First-principles data

[r2SCAN+U] paramontroseite VO2: formation energy per atom = -2.38 eV/atom [measured: V2O4 (P21/c): formation enthalpy -344 kcal/mol, or -2.49 eV/atom (298 K)]
[r2SCAN+rVV10] HfTiSbSe6 in P312: ρ = 6.14 g/cm^3, energy relative to the most stable decomposition products = 152 meV/atom, cohesive energy Ec = 4.28 eV/atom, N(EF) = 0.43 per eV per atom
[r2SCAN meta-GGA] MgAl2Se4 in I-4: theoretical band gap = 3.39 eV
[r2SCAN meta-GGA] TaSn in P-3m1: average volume per atom = 26.5 Å3/atom
[r2SCAN+rVV10] Sc2VTe5 in C2/m (remark: the magnetic order is undecided): magnetic moment = 0.18 μB/atom
[r2SCAN meta-GGA] BeCO3 in R-3c: formation energy per atom = -1.78 eV/atom [measured: BeCO3 (phase not stated): formation enthalpy -1025.1 kJ/mol (298.15 K)]
[r2SCAN+DMFT at 600 K with a fixed double counting] TiTa3C4 in Pm-3m: proportion of states on the magnetic ions at the poorer edge of the DMFT band gap, defined as 0 if the gap is absent or set by a broad band = 0.00 %
[r2SCAN meta-GGA] PdTaBO6 in P21/c: average volume per atom = 10.8 Å3/atom
[r2SCAN+rVV10] CuGaP in F-43m: average volume per atom = 16.1 Å3/atom
[r2SCAN meta-GGA] NbGe2 in P6222, (11-21) surface: workfunction = 4.32 eV
[HSE06 hybrid DFT] Mn7Fe16O32 in P-1 (remark: the magnetic order is undecided): maximum local magnetic moment = 4.18 μ_B, magnetization = 0.48 T, energy gain of the FM state over the most stable alternative spin configuration = -185 meV per magnetic atom
[r2SCAN meta-GGA] AlCr3Te6 in P-31m: magnetic moment = 0.91 μB/atom
[DFT (PBEsol)] HfAlC in Pmma: magnetic moment = 0.00 μB/atom
[DFT (PBEsol)] TaV2Mo2C3 in I4/mmm: shear modulus = 143.8 GPa, E = 370 GPa
[r2SCAN+U] YMnO3 in P63cm: theoretical minimum direct band gap = 1.30 eV [measured: optical gap 1.35 eV (powder, absorption edge)]
[r2SCAN meta-GGA] SrCO3 in Cmcm, (110) surface: surface energy σ = 0.28 J/m^2
[r2SCAN+U] Fe2MoO6 in C2/c: formation energy per atom = -1.70 eV/atom
[r2SCAN+U] Cu2SiO4 in P4/nmm: formation energy per atom = -1.73 eV/atom
[r2SCAN meta-GGA] Ta5B3 in I4/mmm: average volume per atom = 14.2 Å3/atom
[HSE06 hybrid DFT] C13H7N3Se in P2_1: theoretical band gap = 1.29 eV
[r2SCAN meta-GGA] SrAuSnF7 in Cmme: magnetic moment = 0.00 μB/atom
[PBEsol+DMFT at 600 K with a fixed double counting, paramagnetic] Ti3Mn4Sb in Im-3m, double counting: fixed, bands: pbesol, kelvin: 600: energy gap from paramagnetic DMFT = 0.0 eV, ratio of the DMFT effective mass to the band mass = 2.08, linear specific-heat coefficient γ (DMFT, per f.u.) = 59.0 mJ/(mol K²), largest long-lived local moment along one axis in paramagnetic DMFT = 1.01 μ_B, largest equal-time local moment ⟨m_z²⟩^(1/2) from dynamical mean-field theory (DMFT) = 2.22 μ_B
[r2SCAN0] CsLiCl2 in P4/nmm: average volume per atom = 28.3 Å3/atom
[r2SCAN meta-GGA] ScNi4Be8 in I4/mmm: shear modulus = 95 GPa, E = 233 GPa